DFT-r2SCAN gives MnPt2 (space group I41/amd) an atomic volume of 15 Å3/atom. DFT-r2SCAN predicts that SrV4O9 (space group P4/n, no. 85) has an atomic volume of 13 Å3/atom. In experiments on it, the volume is 13.19 Å³/atom (diffraction).